Relaxed structures from a DFT study of interstitial W in CaF2 (Fm-3m)

They can include metastable forms and reference structures, such as a clean host or a free molecule. Learned potentials proposed many of the starting structures, and made any amorphous part.

A periodic cell (Ca20F40W, charge +4, atomic moments summing to 1.9 μB), relaxed in r2SCAN with forces of up to 0.23 eV/Å left:
61
Lattice="-2.7192 5.4383 8.1575 8.1575 5.4383 2.7192 -8.1575 5.4383 -2.7192" pbc="T T T"
F -6.749 6.77 -1.331
Ca -2.719 2.719 -0.004
Ca -5.384 5.412 -0.048
Ca -0.055 5.409 0.043
Ca -2.72 8.157 -0.003
F -4.073 4.082 1.313
F -4.128 6.781 1.331
F 1.312 6.769 1.325
F -4.128 9.533 1.331
F 1.312 9.544 1.324
F -1.386 4.095 1.408
F 1.408 4.106 1.388
F -1.401 6.793 1.352
F -1.401 9.521 1.353
F -6.962 6.961 1.527
Ca 0.022 2.718 2.391
Ca -2.765 5.466 2.66
Ca 2.774 5.464 2.671
W -8.152 8.155 2.716
Ca -5.114 8.157 2.736
Ca -0.068 8.157 2.665
Ca -2.765 10.848 2.661
Ca 8.102 5.466 2.763
F -9.353 9.349 3.903
F -6.97 9.352 3.911
F 1.373 6.796 4.009
F 4.084 6.793 4.033
F 1.373 9.518 4.009
F -4.048 12.207 4.027
F -4.111 6.769 4.123
F -1.426 6.795 4.065
F 6.771 6.78 4.126
F -4.11 9.544 4.124
F -1.427 9.518 4.064
F -1.189 3.911 4.242
F 1.196 3.913 4.247
F -1.19 12.401 4.243
Ca 0.002 5.801 5.435
Ca 2.772 8.157 5.367
Ca 0.001 10.513 5.435
Ca -3.05 13.594 5.416
Ca -2.771 8.156 5.504
Ca -5.393 10.903 5.49
F -1.195 12.401 6.623
F 1.189 12.4 6.631
F -6.772 9.534 6.746
F 4.111 9.545 6.747
F -4.083 6.793 6.837
F 1.427 6.797 6.807
F -4.083 9.52 6.837
F 1.427 9.517 6.806
F -6.756 12.231 6.799
F -4.03 12.217 6.823
F -1.371 6.794 6.861
F -1.371 9.518 6.862
Ca 0.069 8.157 8.207
Ca 2.764 10.848 8.209
Ca -0.02 13.595 8.481
F 1.402 9.521 9.518
F 4.127 9.534 9.541
F 1.386 12.218 9.465

A periodic cell (Ca20F40W, charge +2), relaxed in r2SCAN:
61
Lattice="-2.7192 5.4383 8.1575 8.1575 5.4383 2.7192 -8.1575 5.4383 -2.7192" pbc="T T T"
F -6.769 6.777 -1.355
Ca -2.719 2.719 -0.004
Ca -5.417 5.434 -0.011
Ca -0.021 5.433 0.005
Ca -2.719 8.157 -0.003
F -4.073 4.081 1.342
F -4.086 6.782 1.347
F 1.331 6.777 1.35
F -4.086 9.532 1.347
F 1.331 9.537 1.349
F -1.369 4.094 1.363
F 1.388 4.099 1.364
F -1.375 6.794 1.351
F -6.883 6.884 1.448
F -1.375 9.52 1.351
Ca 0.011 2.719 2.504
Ca -2.726 5.441 2.696
Ca 2.741 5.442 2.709
Ca 8.136 5.442 2.724
W -8.158 8.156 2.718
Ca -5.227 8.156 2.727
Ca -0.035 8.157 2.689
Ca -2.726 10.872 2.696
F 1.371 6.802 4.041
F -9.433 9.43 3.984
F -6.89 9.43 3.99
F 1.371 9.512 4.041
F -4.072 12.215 4.048
F -4.086 6.776 4.104
F -1.395 6.802 4.065
F 4.085 6.795 4.061
F 6.788 6.781 4.082
F -4.085 9.537 4.104
F -1.395 9.511 4.065
F -1.268 3.991 4.16
F 1.274 3.992 4.168
F -1.268 12.322 4.16
Ca 0 5.661 5.436
Ca 2.747 8.157 5.401
Ca 0 10.653 5.435
Ca -2.93 13.594 5.426
Ca -2.747 8.156 5.47
Ca -5.431 10.879 5.455
F -1.276 12.321 6.704
F 1.267 12.322 6.711
F -4.084 6.794 6.81
F -1.371 6.802 6.831
F 1.395 6.803 6.806
F -6.788 9.533 6.787
F -4.084 9.519 6.809
F -1.37 9.511 6.83
F 1.395 9.511 6.805
F 4.087 9.536 6.768
F -6.782 12.232 6.8
F -4.071 12.219 6.805
Ca 0.035 8.157 8.182
Ca 2.727 10.871 8.175
Ca -0.012 13.594 8.365
F 1.375 9.52 9.52
F 4.086 9.532 9.524
F 1.37 12.219 9.506

A periodic cell (Ca20F40W), relaxed in r2SCAN with forces of up to 0.25 eV/Å left:
61
Lattice="-2.7192 5.4383 8.1575 8.1575 5.4383 2.7192 -8.1575 5.4383 -2.7192" pbc="T T T"
F -6.741 6.782 -1.464
Ca -5.307 5.337 -0.107
Ca -2.719 2.718 -0.003
Ca -2.718 8.157 -0.004
F -6.539 6.507 1.117
F -4.035 4.032 1.349
F -1.32 4.071 1.337
F 1.383 4.092 1.348
F -3.942 6.726 1.319
F -4.09 9.509 1.336
F 4.042 4.088 1.362
F -1.323 6.787 1.352
F 1.337 6.785 1.365
F 4.04 6.804 1.376
F -1.404 9.517 1.393
F 1.303 9.531 1.46
Ca 0.11 2.635 2.614
Ca -5.327 8.036 2.615
Ca -2.671 5.395 2.708
Ca 2.696 5.434 2.732
Ca -0.019 8.119 2.728
W -8.149 8.153 2.713
Ca -2.746 10.877 2.745
Ca 8.026 5.538 2.82
F -6.838 9.457 3.996
F -1.286 4.008 4.101
F 1.304 4.013 4.133
F 1.329 6.724 4.1
F -4.084 6.766 4.082
F -1.412 6.796 4.077
F 4.064 6.771 4.08
F 1.412 9.348 4.069
F -4.101 9.509 4.054
F -1.371 9.514 4.053
F -4.059 12.24 4.096
F 6.725 6.828 4.153
F -1.321 12.295 4.156
F -9.771 9.807 4.319
Ca 0.116 10.759 5.322
Ca 2.747 8.122 5.439
Ca -2.747 8.193 5.432
Ca -5.411 10.876 5.405
Ca -0.116 5.554 5.548
Ca -2.839 13.715 5.538
F -6.724 9.486 6.719
F -1.302 12.305 6.733
F -4.123 6.843 6.803
F 1.369 6.8 6.817
F -1.413 6.966 6.802
F -4.063 9.542 6.79
F 1.411 9.517 6.795
F 4.082 9.549 6.788
F -1.329 9.59 6.77
F -6.754 12.234 6.759
F -4.069 12.241 6.816
F 1.288 12.302 6.773
Ca 0.019 8.195 8.143
Ca -2.695 10.882 8.136
Ca 2.672 10.916 8.164
Ca -0.11 13.678 8.256
F 3.944 9.589 9.555

A periodic cell (Ca20F40W, charge +1, atomic moments summing to 0.9 μB), relaxed in r2SCAN with forces of up to 0.31 eV/Å left:
61
Lattice="-2.7192 5.4383 8.1575 8.1575 5.4383 2.7192 -8.1575 5.4383 -2.7192" pbc="T T T"
F -6.755 6.777 -1.427
Ca -2.72 2.719 -0.004
Ca -5.373 5.392 -0.046
Ca -2.718 8.157 -0.004
F -6.667 6.65 1.241
F -4.054 4.057 1.349
F -3.996 6.753 1.335
F -4.084 9.524 1.341
F -1.341 4.073 1.365
F 1.382 4.094 1.353
F 4.064 4.09 1.361
F -1.346 6.785 1.352
F 1.336 6.78 1.362
F -1.385 9.513 1.369
F 1.315 9.538 1.421
Ca 0.064 2.671 2.556
Ca -2.698 5.417 2.708
Ca 2.721 5.438 2.716
W -8.15 8.149 2.709
Ca -5.272 8.094 2.665
Ca -0.026 8.134 2.713
Ca -2.735 10.87 2.716
Ca 8.093 5.481 2.758
F -6.892 9.454 4.007
F 1.304 3.977 4.138
F 1.353 6.743 4.073
F -4.083 6.774 4.094
F -1.405 6.802 4.069
F 4.077 6.783 4.067
F 6.758 6.797 4.111
F 1.393 9.406 4.059
F -4.11 9.52 4.074
F -1.39 9.513 4.057
F -4.05 12.229 4.077
F -1.271 12.296 4.144
F -1.287 4.013 4.16
F -9.644 9.661 4.189
Ca 2.749 8.134 5.422
Ca -2.747 8.18 5.449
Ca 0.062 10.7 5.373
Ca -5.423 10.882 5.437
Ca -0.059 5.621 5.496
Ca -2.893 13.656 5.484
F -1.303 12.343 6.732
F 1.288 12.299 6.716
F -4.103 6.819 6.804
F 1.39 6.802 6.815
F -1.394 6.908 6.813
F -6.756 9.517 6.761
F -4.075 9.529 6.804
F 1.403 9.511 6.8
F 4.081 9.541 6.775
F -1.35 9.573 6.798
F -6.772 12.239 6.783
F -4.074 12.226 6.812
Ca 0.027 8.178 8.159
Ca -2.72 10.878 8.155
Ca 2.699 10.895 8.163
Ca -0.063 13.643 8.323
F 3.997 9.56 9.535
F 1.343 12.239 9.506

A periodic cell (Ca20F40W, charge +3, atomic moments summing to 0.9 μB), relaxed in r2SCAN:
61
Lattice="-2.7192 5.4383 8.1575 8.1575 5.4383 2.7192 -8.1575 5.4383 -2.7192" pbc="T T T"
F -6.762 6.776 -1.336
Ca -2.719 2.719 -0.004
Ca -5.401 5.421 -0.03
Ca -0.037 5.42 0.025
Ca -2.719 8.157 -0.004
F -4.073 4.083 1.327
F -4.11 6.783 1.339
F 1.325 6.775 1.332
F -4.11 9.531 1.339
F 1.325 9.538 1.331
F -1.377 4.093 1.388
F 1.395 4.1 1.382
F -1.388 6.792 1.35
F -1.388 9.521 1.351
F -6.931 6.908 1.497
Ca 0.012 2.719 2.466
Ca -2.747 5.455 2.678
Ca 2.756 5.455 2.689
Ca 8.12 5.455 2.745
W -8.157 8.157 2.717
Ca -5.188 8.157 2.728
Ca -0.048 8.157 2.666
Ca -2.747 10.858 2.678
F -9.384 9.405 3.937
F -6.937 9.406 3.943
F 1.374 6.806 4.023
F 4.085 6.793 4.047
F 1.374 9.508 4.023
F -4.053 12.213 4.041
F -4.105 6.774 4.11
F -1.414 6.806 4.061
F 6.78 6.782 4.107
F -4.104 9.538 4.111
F -1.414 9.507 4.061
F -1.219 3.966 4.209
F 1.227 3.967 4.215
F -1.22 12.347 4.21
Ca 0 5.762 5.435
Ca 2.77 8.157 5.388
Ca -0.001 10.551 5.434
Ca -2.97 13.594 5.425
Ca -2.77 8.156 5.484
Ca -5.41 10.894 5.473
F -1.227 12.346 6.656
F 1.22 12.347 6.663
F -4.084 6.792 6.824
F -1.374 6.806 6.848
F 1.413 6.807 6.808
F -6.78 9.533 6.764
F -4.084 9.521 6.823
F -1.374 9.507 6.848
F 1.413 9.507 6.808
F 4.106 9.538 6.761
F -6.769 12.23 6.8
F -4.048 12.22 6.814
Ca 0.049 8.157 8.204
Ca 2.747 10.858 8.192
Ca -0.011 13.595 8.405
F 1.389 9.521 9.52
F 4.11 9.531 9.533
F 1.378 12.219 9.483

A periodic cell (Ca20F40W, charge +5, atomic moments summing to 1 μB), relaxed in r2SCAN with forces of up to 0.50 eV/Å left:
61
Lattice="-2.7192 5.4383 8.1575 8.1575 5.4383 2.7192 -8.1575 5.4383 -2.7192" pbc="T T T"
F -6.769 6.809 -1.229
Ca -5.345 5.396 -0.125
Ca -2.687 8.158 -0.127
Ca -2.662 2.721 0.031
Ca -0.074 5.35 0.055
F -4.108 6.764 1.192
F -4.11 9.544 1.194
F -4.058 4.086 1.258
F 1.269 6.72 1.3
F -1.432 6.784 1.262
F -1.434 9.528 1.268
F 1.27 9.598 1.3
F -1.349 4.072 1.541
F 1.389 4.069 1.485
F -6.979 6.936 1.975
F -6.945 9.328 1.961
Ca -0.118 8.155 2.546
Ca 0.04 2.721 2.57
Ca -2.798 5.494 2.579
Ca 2.813 5.476 2.599
Ca -4.944 8.151 2.606
Ca -2.811 10.82 2.58
Ca 8.075 5.522 2.776
W -8.155 8.16 3.073
F 1.397 6.82 3.89
F 1.39 9.489 3.889
F -4.077 12.173 3.918
F -1.477 6.833 3.962
F 4.099 6.793 3.979
F -1.496 9.478 3.958
F -4.113 6.753 4.072
F -4.138 9.557 4.075
F -6.538 8.069 4.18
F -8.072 9.792 4.154
F 6.806 6.802 4.265
F -1.168 3.929 4.683
F -1.2 12.418 4.678
Ca -0.009 5.983 5.328
Ca 2.777 8.161 5.278
Ca -0.024 10.321 5.321
Ca -3.215 13.607 5.286
Ca -2.839 8.152 5.483
Ca -5.4 10.893 5.453
F 4.079 9.588 6.631
F 1.443 6.833 6.745
F 1.44 9.512 6.743
F -6.755 12.233 6.717
F -4.094 6.804 6.845
F -1.404 6.798 6.839
F -6.706 9.543 6.758
F -4.091 9.516 6.84
F -1.405 9.484 6.837
F -3.995 12.175 6.751
F -0.081 11.952 6.872
F -1.624 13.672 6.878
Ca 0.041 8.155 8.191
Ca 2.757 10.871 8.168
Ca -0.015 13.598 8.704
F 1.4 9.52 9.433
F 4.14 9.586 9.47
F 1.445 12.208 9.48

A periodic cell (Ca20F40W, charge +5, atomic moments summing to 1 μB), relaxed in r2SCAN with forces of up to 0.22 eV/Å left:
61
Lattice="-2.7192 5.4383 8.1575 8.1575 5.4383 2.7192 -8.1575 5.4383 -2.7192" pbc="T T T"
Ca -8.092 5.443 -2.66
F -4.12 6.825 -1.273
F -6.71 6.858 -1.303
Ca -2.64 2.604 0.001
Ca -0.041 5.428 0.075
Ca -2.416 8.114 0.093
Ca -5.583 5.176 0.158
Ca -5.42 8.029 0.184
F -4.096 3.909 1.186
F -4.062 6.64 1.234
F -6.894 6.676 1.196
F 3.982 6.838 1.334
F -1.391 4.022 1.352
F 1.242 6.837 1.404
F -1.367 9.545 1.45
F 1.431 9.463 1.405
F -1.347 6.743 1.465
F 1.422 4.046 1.706
F -6.612 9.188 1.819
F 4.1 4.081 1.851
F -4.308 9.108 1.967
Ca -0.242 2.677 2.726
Ca -2.755 5.384 2.656
Ca 2.642 5.741 2.718
Ca -0.129 8.143 2.842
Ca -2.633 10.958 2.783
W -5.567 8.64 3.42
F -6.991 7.356 3.608
F -4.483 7.113 3.849
F -6.771 10.06 3.979
F -1.302 4.158 4.065
F 4.092 6.666 4.126
F 6.817 6.748 4.063
F -1.689 6.857 4.136
F -9.428 9.564 4.107
F -4.04 12.321 4.103
F -1.398 12.273 4.133
F 1.257 6.729 4.152
F 1.266 9.408 4.229
F -1.464 9.54 4.169
F -4.102 9.686 4.207
F -5.846 8.478 5.338
Ca -0.25 5.653 5.436
Ca -0.092 10.881 5.437
Ca 2.75 8.179 5.488
Ca -2.658 13.683 5.451
Ca -2.755 8.26 5.613
Ca -5.362 11.223 5.552
F -4.05 6.78 6.768
F 4.044 9.656 6.812
F -1.373 12.203 6.83
F -1.41 6.896 6.888
F 1.364 7.033 6.862
F -1.436 9.566 6.907
F -4.247 9.654 6.88
F -3.96 12.326 6.855
F 1.271 9.83 6.997
Ca -0.035 8.257 8.057
Ca -0.209 13.5 8.161
Ca 2.753 10.814 8.351
F 4.151 9.529 9.584

A periodic cell (Ca20F40W), relaxed in r2SCAN with forces of up to 0.42 eV/Å left:
61
Lattice="-2.7192 5.4383 8.1575 8.1575 5.4383 2.7192 -8.1575 5.4383 -2.7192" pbc="T T T"
F -4.083 6.749 -1.359
F -6.689 6.81 -1.41
Ca -2.666 2.698 -0.214
Ca -2.719 8.18 -0.141
Ca -5.398 5.418 -0.034
F -3.981 4.051 1.295
F 1.362 4.113 1.304
F -6.796 6.796 1.319
F -1.299 6.813 1.297
F 1.396 6.821 1.313
F -4.09 6.86 1.293
F -4.077 9.549 1.312
F -1.307 9.45 1.317
F 1.41 9.527 1.31
F -1.428 4.04 1.389
F 3.991 4.147 1.412
Ca 0.159 2.706 2.629
Ca -2.651 10.744 2.607
Ca 2.714 5.49 2.706
Ca -2.713 5.661 2.663
Ca -5.437 8.174 2.697
Ca 0.058 8.174 2.67
F -1.359 4.051 3.942
F 6.927 6.727 3.942
F -3.942 12.193 3.886
F -1.434 12.368 3.942
F 1.378 4.092 4.034
F -4.109 6.77 4.047
F -1.325 6.848 4.048
F 1.379 6.808 4.046
F -9.49 9.523 4.001
F -6.773 9.53 4.021
F -4.053 9.506 4.039
F 1.381 9.549 4.03
F -1.317 9.555 4.038
F 4.176 6.923 4.094
Ca -0.013 5.419 5.372
Ca -2.694 8.178 5.41
W 5.403 8.244 5.42
Ca -5.423 10.964 5.377
Ca -0.05 10.96 5.372
Ca 2.54 8.213 5.584
Ca -2.917 13.649 5.559
F 1.268 6.705 6.733
F -4.042 6.808 6.68
F -1.334 6.83 6.748
F -6.768 9.525 6.712
F -4.047 9.543 6.749
F 1.204 9.687 6.697
F -1.374 12.259 6.741
F -1.374 9.532 6.755
F -4.058 12.152 6.839
F 1.359 12.279 6.751
F 2.84 8.359 7.971
Ca -2.606 5.468 8.106
Ca 0.114 8.184 8.119
Ca 2.696 10.772 8.129
Ca -2.676 10.882 8.119
Ca 0.027 13.608 8.087
F 1.366 12.223 9.467
F 4.129 9.672 9.619

A periodic cell (Ca39F78W, charge +4, atomic moments summing to 1.9 μB), relaxed in r2SCAN with forces of up to 0.18 eV/Å left:
118
Lattice="-8.1575 5.4383 8.1575 -8.1575 -8.1575 5.4383 8.1575 5.4383 8.1575" pbc="T T T"
F -1.349 -1.375 1.343
Ca -2.657 -0.082 2.659
F -1.397 1.329 4.048
F -4.079 -4.08 4.077
F -1.358 -1.369 4.075
F -4.055 -1.344 4.054
F 1.339 1.378 4.071
F -4.251 1.516 4.257
Ca -2.694 -2.744 5.431
Ca -5.44 -0.364 5.447
Ca 0.029 -0.026 5.408
W -5.436 2.719 5.437
Ca -2.365 2.72 5.438
Ca 2.72 2.719 5.438
Ca -5.438 -5.377 5.481
F -6.629 1.539 6.641
F -4.25 1.535 6.642
F -6.628 3.922 6.618
F -4.247 3.919 6.616
F -6.798 -6.762 6.792
F -6.792 -4.024 6.809
F -4.087 -4.024 6.806
F -6.828 -1.318 6.85
F -4.05 -1.319 6.847
F -1.372 -1.341 6.782
F -1.393 1.327 6.83
F 1.338 1.354 6.779
F -1.394 4.107 6.838
F 1.338 4.062 6.804
F 4.099 4.06 6.806
Ca -8.128 -5.41 8.131
Ca 2.718 5.372 8.145
Ca -5.438 -2.737 8.229
Ca -8.221 -0.062 8.243
Ca -2.658 -0.061 8.242
Ca 0.033 2.687 8.189
Ca -5.435 2.729 8.521
F -6.821 -4.072 9.539
F -4.058 -4.073 9.535
F -9.551 -4.046 9.488
F -9.53 -1.377 9.535
F -1.349 -1.377 9.534
F -6.824 1.336 9.503
F -4.053 1.335 9.5
F 1.364 1.304 9.509
F -9.52 1.357 9.525
F -1.359 1.355 9.53
F 1.357 4.043 9.525
F 4.08 4.042 9.522
F -6.829 4.127 9.472
F -4.051 4.129 9.476
F -1.371 4.063 9.501
F -6.8 -1.354 9.554
F -4.078 -1.352 9.555
Ca 2.717 2.658 10.834
Ca -0.058 5.357 10.814
Ca -8.132 -2.693 10.906
Ca -2.751 -2.694 10.908
Ca -10.851 0.025 10.882
Ca -5.437 -0.04 10.935
Ca -0.027 0.027 10.886
Ca -8.187 2.714 10.901
Ca -2.696 2.712 10.899
Ca -5.439 5.505 10.889
F -1.362 -1.35 12.239
F -9.515 -1.349 12.241
F -9.517 1.359 12.238
F -6.797 1.359 12.235
F -4.081 1.359 12.24
F -1.363 1.362 12.237
F 1.359 1.36 12.239
F -6.792 4.087 12.184
F -4.085 4.086 12.184
F -1.363 4.069 12.233
F 1.336 4.092 12.21
F -4.058 6.814 12.23
F -1.327 6.767 12.196
F -12.212 -1.376 12.263
F -6.795 -1.368 12.288
F -4.086 -1.369 12.289
F 1.525 6.958 12.417
Ca -5.443 2.76 13.54
Ca -8.182 0.008 13.574
Ca -2.691 0.004 13.573
Ca -0.027 2.693 13.591
Ca -2.747 5.412 13.568
Ca -0.361 8.156 13.594
Ca -10.818 -2.639 13.659
Ca -0.062 -2.636 13.657
F -12.234 -1.323 14.947
F -9.52 1.363 14.944
F -1.358 1.362 14.949
F -6.801 4.073 14.918
F -4.078 4.072 14.92
F -1.347 4.094 14.94
F -4.056 6.79 14.933
F -6.826 -1.408 14.998
F -4.048 -1.409 15.001
F -9.506 -1.342 14.974
F -1.368 -1.345 14.973
F -6.824 1.387 14.975
F -4.051 1.384 14.97
F -1.324 6.764 14.986
F -1.322 9.546 14.988
Ca -5.439 -0.008 15.951
Ca -8.221 2.783 16.23
Ca -2.657 2.779 16.233
Ca -5.442 5.456 16.244
Ca -10.912 0.032 16.285
Ca -2.749 8.128 16.34
F -9.486 1.394 17.642
F -6.83 4.037 17.628
F -4.051 4.038 17.623
F -4.086 6.745 17.664
F -6.632 1.182 17.832
F -4.252 1.182 17.829
Ca -5.436 3.083 19.026
F -6.821 4.063 20.419

A periodic cell (Ca39F78W, charge +2), relaxed in r2SCAN:
118
Lattice="-8.1575 5.4383 8.1575 -8.1575 -8.1575 5.4383 8.1575 5.4383 8.1575" pbc="T T T"
F -1.358 -1.362 1.361
Ca -2.695 -0.035 2.697
F -4.077 -4.079 4.078
F -4.063 -1.357 4.066
F -1.36 -1.363 4.081
F -1.368 1.341 4.057
F 1.352 1.368 4.076
F -4.171 1.447 4.174
Ca -2.705 -2.733 5.439
Ca -5.439 -0.215 5.443
Ca 0.019 -0.017 5.428
W -5.439 2.719 5.438
Ca -2.503 2.718 5.439
Ca 2.72 2.718 5.438
Ca -5.438 -5.408 5.456
F -6.706 1.454 6.712
F -4.169 1.456 6.711
F -6.708 3.991 6.703
F -4.169 3.992 6.701
F -6.798 -6.78 6.794
F -6.794 -4.055 6.802
F -4.084 -4.054 6.804
F -1.359 -1.358 6.797
F -6.817 -1.347 6.826
F -4.058 -1.345 6.826
F -1.367 1.335 6.815
F 1.352 1.357 6.79
F -1.37 4.096 6.824
F 1.351 4.069 6.799
F 4.087 4.069 6.802
Ca -8.139 -5.428 8.141
Ca 2.719 5.401 8.149
Ca -5.439 -2.728 8.195
Ca -8.182 -0.024 8.193
Ca -2.694 -0.024 8.193
Ca 0.019 2.708 8.175
Ca -5.437 2.722 8.373
F -9.526 -4.056 9.5
F -6.807 -4.077 9.527
F -4.071 -4.076 9.525
F -9.519 -1.362 9.522
F -6.797 -1.355 9.534
F -4.081 -1.353 9.534
F -1.359 -1.362 9.519
F -6.815 1.345 9.518
F -4.062 1.345 9.515
F 1.365 1.334 9.511
F -9.517 1.361 9.52
F -1.36 1.361 9.521
F -6.816 4.107 9.502
F -4.059 4.108 9.504
F -1.361 4.075 9.515
F 1.359 4.062 9.524
F 4.079 4.062 9.523
Ca -8.14 -2.703 10.888
Ca -2.738 -2.702 10.887
Ca -10.862 0.014 10.878
Ca -5.439 -0.019 10.908
Ca -0.015 0.014 10.877
Ca -8.173 2.719 10.892
Ca -2.704 2.718 10.892
Ca 2.719 2.689 10.858
Ca -0.025 5.404 10.852
Ca -5.438 5.475 10.886
F -9.517 -1.355 12.233
F -1.36 -1.356 12.235
F -9.518 1.361 12.239
F -6.799 1.36 12.237
F -4.078 1.358 12.238
F -1.36 1.359 12.236
F 1.358 1.36 12.237
F -6.794 4.083 12.211
F -4.082 4.083 12.212
F -1.36 4.075 12.239
F 1.344 4.081 12.219
F -4.069 6.806 12.233
F -1.351 6.78 12.211
F -12.22 -1.363 12.252
F -6.795 -1.365 12.262
F -4.083 -1.367 12.261
F 1.448 6.886 12.332
Ca -10.852 -2.685 13.62
Ca -0.025 -2.685 13.62
Ca -8.174 0.001 13.582
Ca -2.704 -0.001 13.582
Ca -5.438 2.737 13.566
Ca -0.015 2.704 13.596
Ca -2.737 5.421 13.585
Ca -0.218 8.157 13.595
F -12.237 -1.342 14.948
F -6.797 4.073 14.938
F -4.078 4.072 14.94
F -4.068 6.794 14.945
F -9.516 -1.357 14.959
F -6.817 -1.387 14.968
F -4.06 -1.388 14.972
F -1.36 -1.358 14.957
F -9.518 1.357 14.952
F -6.815 1.376 14.959
F -4.061 1.374 14.956
F -1.361 1.356 14.954
F -1.355 4.08 14.953
F -1.351 6.773 14.974
F -1.351 9.534 14.98
Ca -5.439 -0.002 16.1
Ca -10.895 0.011 16.298
Ca -8.183 2.744 16.28
Ca -2.693 2.743 16.28
Ca -5.438 5.447 16.277
Ca -2.738 8.147 16.332
F -6.818 4.065 17.647
F -4.058 4.064 17.646
F -9.511 1.384 17.659
F -4.083 6.774 17.67
F -6.709 1.264 17.761
F -4.171 1.264 17.761
Ca -5.438 2.934 19.03
F -6.814 4.076 20.407

A periodic cell (Ca39F78W), relaxed in r2SCAN with forces of up to 0.11 eV/Å left:
118
Lattice="-8.1575 5.4383 8.1575 -8.1575 -8.1575 5.4383 8.1575 5.4383 8.1575" pbc="T T T"
Ca -2.675 -0.153 2.657
F -3.95 1.287 3.938
F -1.441 1.459 3.989
F -4.081 -4.07 4.066
F -4.088 -1.37 4.067
F -1.337 -1.355 4.07
F 1.344 1.326 4.08
F -5.301 2.888 5.286
Ca -5.424 -5.458 5.406
Ca -2.741 -2.72 5.432
Ca -0.019 0.007 5.434
Ca -5.446 0.073 5.437
Ca 2.713 2.711 5.438
Ca -2.933 2.753 5.619
F -6.738 -6.828 6.771
F -6.812 -4.075 6.755
F -4.096 -4.089 6.786
F -6.798 -1.363 6.784
F -4.091 -1.381 6.784
F -1.391 -1.341 6.768
F -6.861 1.311 6.847
F -1.38 1.357 6.773
F 1.339 1.362 6.788
F -1.371 4.096 6.783
F 1.349 4.076 6.79
F 4.055 4.064 6.792
F -4.088 1.254 6.905
F -6.885 4.089 6.87
F -4.057 4.208 6.969
Ca -8.019 -5.474 8.115
Ca -5.442 -2.716 8.137
Ca -5.462 2.714 8.106
Ca -0.025 2.716 8.135
Ca -8.163 -0.012 8.163
Ca -2.725 -0.025 8.178
F -9.511 -4.127 9.43
F -6.794 -4.086 9.511
F -4.108 -4.092 9.503
F -9.517 -1.358 9.549
F -6.809 -1.38 9.51
F -4.093 -1.378 9.517
F -1.378 -1.367 9.502
F -9.528 1.328 9.517
F -6.801 1.34 9.525
F -4.087 1.35 9.535
F -1.363 1.349 9.512
F 1.349 1.375 9.498
F -9.497 3.994 9.481
F -6.793 4.057 9.537
F -1.367 4.067 9.502
F 1.348 4.072 9.501
F 4.063 4.079 9.477
F -4.074 4.066 9.56
Ca -2.731 -2.757 10.856
Ca -8.167 -2.736 10.876
Ca -10.889 0 10.898
Ca -5.451 -0.013 10.861
Ca 0.022 -0.017 10.851
Ca -8.14 2.689 10.872
Ca -2.729 2.709 10.863
Ca 2.708 2.714 10.866
Ca -5.425 5.402 10.876
Ca -0.025 5.406 10.859
F -6.806 -1.371 12.231
F -4.096 -1.395 12.236
F -1.348 -1.39 12.168
F -12.23 -1.341 12.235
F -9.502 -1.347 12.246
F -6.791 1.343 12.238
F -4.086 1.346 12.222
F 1.363 1.344 12.218
F -9.519 1.366 12.239
F -1.33 1.361 12.233
F -6.799 4.061 12.246
F -1.369 4.065 12.222
F 1.366 4.052 12.223
F 1.239 6.683 12.232
F -4.101 6.79 12.235
F -1.395 6.79 12.23
F -4.076 4.056 12.252
Ca -2.692 -0.036 13.444
Ca -10.853 -2.673 13.634
Ca -5.461 -2.72 13.592
Ca -8.145 0.005 13.605
Ca -5.447 2.705 13.598
Ca 0.019 2.734 13.568
Ca -2.727 5.445 13.572
Ca 0.037 8.148 13.606
F -1.279 -1.447 14.865
F -4.007 1.315 14.939
F -9.535 1.365 14.936
F -6.825 4.093 14.937
F -4.12 4.099 14.944
F -1.34 4.08 14.917
F -4.098 6.785 14.946
F -1.394 9.493 14.936
F -12.221 -1.359 14.965
F -6.778 -1.369 14.958
F -9.493 -1.342 14.972
F -4.002 -1.262 15.024
F -1.446 1.308 15.026
F -6.799 1.376 14.959
F -1.382 6.779 14.951
Ca -10.887 0.001 16.317
Ca -8.214 2.757 16.277
Ca -2.743 2.9 16.321
Ca -5.471 5.44 16.319
Ca -2.726 8.122 16.288
Ca 0.009 10.846 16.292
W -2.778 0.077 16.361
Ca -5.633 0.029 16.517
F -6.983 1.486 17.64
F -9.573 1.349 17.659
F -4.126 4.044 17.709
F -6.81 4.099 17.655
F -4.087 6.782 17.668
Ca -5.479 2.591 19.06
F -6.79 4.059 20.371
